When AcP (space group P6_3/mmc) is calculated with r2SCAN, the shear modulus μ is 41 GPa and the Young's modulus (Y) is 103 GPa. When chalcopyrite MgSnP2 is calculated with r2SCAN, the bulk modulus is 63 GPa. We ran r2SCAN+D4 on AgInTeSe (space group I2_12_12_1) and found that its atomic volume is 31 A^3/atom. We ran r2SCAN+U on Be15CrO16 (space group P-4m2) and found that its bulk modulus is 220 GPa. When FeTaTe3 (space group P2_1/m) is calculated with r2SCAN+rVV10, the bulk modulus is 29 GPa. We ran r2SCAN on Pm3Pd20As6 (space group Fm-3m) (remark: 4f moments left out) and found that its total magnetic moment per atom is 0.0 μB/atom. We ran r2SCAN+rVV10 on the (001) surface of CuHg2GaTe4 (space group I-42m) and found that its ionization energy is 4.9 eV. We ran r2SCAN on the (11-22) surface of Mo2Zn3Ga (space group P6_3/mmc) and found that its surface energy is 1.8 J m-2. We ran perturbation theory (r2SCAN) on In4TeSe2 (space group Pnnm) (temperature: 600, bands: hse06, carriers: electrons, doping: 19) and found that its electronic contribution to the dielectric constant as entered in AMSET is 14.0. We ran r2SCAN on MnCrNbO6 (space group P4_2nm) and found that its maximum magnetic moment on an individual atom is 2.51 Bohr magnetons, its net magnetization is 0.00 T and its FM stabilisation energy against the most favourable competing order is -15 meV per magnetic atom. When AgCd2Te2I (space group Cmc21) is calculated with Meep, on r2SCAN with the gap of HSE06, the wire-grid PER at 248 nm is 31.4 dB and the WGP transmittance at 248 nm is 45 %. When the (100) surface of chalcopyrite CdSnAs2 is calculated with r2SCAN+rVV10, the surface energy is 0.7 J m-2. We ran DD-r2SCANH with spin-orbit coupling on Cs3KHf2O6 (space group P6_3/mcm) and found that its smallest vertical gap relative to the band gap Eg, both from DD-r2SCANH is 0.34 eV. When BaMn3 (space group P6_3/mmc) is calculated with r2SCAN, the crystallographic density Dx is 4.55 g/cm3, the E_compound − E_competing phases is 304 meV per atom, the atomization energy per atom is 2.63 eV/atom and the density of states at the Fermi energy is 1.12 per eV per atom. When ZrTi3N4 (space group Cmmm) (spin-orbit: if heavy) is calculated with linear response in r2SCAN, the electron-phonon mass enhancement parameter λ is 0.82. We ran r2SCAN+U on CuAlSiO4 (space group R3) and found that its ΔEf is -2.6 eV/atom. When InAl4Bi2Sb3 (space group I-4m2) is calculated with HSE06+D3, the atomic volume is 30 A^3/atom. We ran r2SCAN on TcAl2 (space group P6_222) and found that its total magnetic moment per atom is 0.0 μB/atom. We ran r2SCAN+rVV10 on Tl9BiTe6 (space group I4/m) and found that its calculated band-gap energy is 0.7 eV. When TaBeB (space group P-6m2) is calculated with r2SCAN, the current spin polarisation (positive for majority spin) is 0.00 %, the smallest unscreened plasma frequency for any polarisation direction is 1.70 eV, the maximum plasma frequency over all directions is 1.73 eV, the resistivity scaling figure of merit ρ0 × λ is 82.7 10⁻¹⁶ Ω m², the ρ × λ (best axis) is 76.0 10⁻¹⁶ Ω m² and the resistivity–mean free path product along the least favorable axis is 86.5 10⁻¹⁶ Ω m². When the (31-2) surface of Zr6Ti2Re (space group C2/m) is calculated with r2SCAN, the surface energy is 1.9 J m-2. We ran HSE06 on ordered Mg2.75Hg0.25As2 (space group I4_1) and found that its calculated Eg (direct) is 1.48 eV. We ran HSE06 on MgZn2Ti2Nb2O12 (space group R-3) and found that its total magnetic moment per atom is 0.0 μB/atom. When TiNiGe (space group Pnma) is calculated with r2SCAN, the bulk modulus is 172 GPa. When Zn3Sn2P4Te (space group Cmc2_1) is calculated with Boltzmann equation in r2SCAN+rVV10, the r2SCAN BTE coherent share of κ_lat at 300 K is 1.00 % and the average phonon broadening relative to mode frequency at 300 K from the BTE with the r2SCAN functional is 0.40 %. We ran r2SCAN on La3Rh6Ir3SiB5 (space group P-62m) and found that its atomic volume is 14 A^3/atom. When Sc6WO12 (space group R-3) is calculated with r2SCAN, the atomic volume is 11 A^3/atom. In experiments on it, the volume is 11.64 Å³/atom (diffraction). When Tl4SrTe3 (space group I4/mcm) is calculated with HSE06, the calculated band-gap energy is 0.7 eV. We ran r2SCAN+U on MnV5O12 (space group Pm) and found that its crystallographic density Dx is 4.74 g/cm3. We ran Boltzmann equation in r2SCAN, with Hg's mass set to 112.4 on HgAs2 (space group Pna2_1) (temperature: 300, mass of: Hg, mass: 112.4) and found that its relative coherence contribution to the lattice thermal conductivity at 300 K (BTE, r2SCAN, one element's mass changed) is 9.73 %, its 4-phonon to total scattering rate ratio τ_4ph⁻¹/τ_tot⁻¹ for heat-carrying modes with one element's mass rescaled (phonon BTE, r2SCAN, 300 K) is 21.6 %, its phonon mean free path at 50% cumulative lattice thermal conductivity at 300 K (BTE, r2SCAN, one element's mass changed) is 53.3 nm, its κL along a at 300 K (BTE, r2SCAN, one element's mass modified) is 1.11 W m⁻¹ K⁻¹, its b-axis lattice thermal conductivity at 300 K (BTE, r2SCAN) with the atomic mass of one element changed is 0.76 W m⁻¹ K⁻¹ and its r²SCAN Boltzmann transport lattice thermal conductivity κ_lat along c at 300 K with an artificial mass for one element is 1.11 W m⁻¹ K⁻¹. We ran r2SCAN on FeBe2 (space group P-62m) (no spin) and found that its atomic volume is 9 A^3/atom. When FeBe2 (P63/mmc) is measured, the volume is 8.84 Å³/atom (diffraction). When V3P5 (space group Cm) is calculated with r2SCAN, the shear modulus μ is 129 GPa and the Young's modulus (Y) is 306 GPa.